Crystal	Symmetry	lab value	Theory	Volume per atom [Å3/atom]
tetragonal Pb₂MnO₄	P4̄2₁c, tetragonal	volume = 14.98 Å³/atom (diffraction)	BEEF-vdW	16.1